First-principles data

crystal, space group, system, theory, remark, volume [Å³/atom], measured
Nb3Ta3C2N, "P3, no. 143", -, GGA-PBEsol, -, 13.5, -
Si5C4Ge, "R3m, no. 160", -, DFT-LDA, -, 12.0, -
BaSrOSe, P4/mmm, at 6 GPa, vdW-DF-C09, -, 24.3, -
Ti2CSi, "Pmm2, no. 25", -, GGA-PBEsol, -, 13.3, -
LiAuO, Fddd, -, optB88-vdW, doubtful: it relaxed to a cell whose proportions differ from the given one's by over 8%, 13.0, -
Ti3NbCo8, P-4m2, -, GGA-PBEsol, -, 11.8, -
face-centered cubic Rh, -, under an applied pressure of 6 GPa, MEAM (force field), -, 13.4, Rh (Fm-3m) at ambient pressure: volume = 13.75 Å³/atom (diffraction)
PbGeO2, "P4/nmm, no. 129", -, DFT-LDA, -, 16.1, -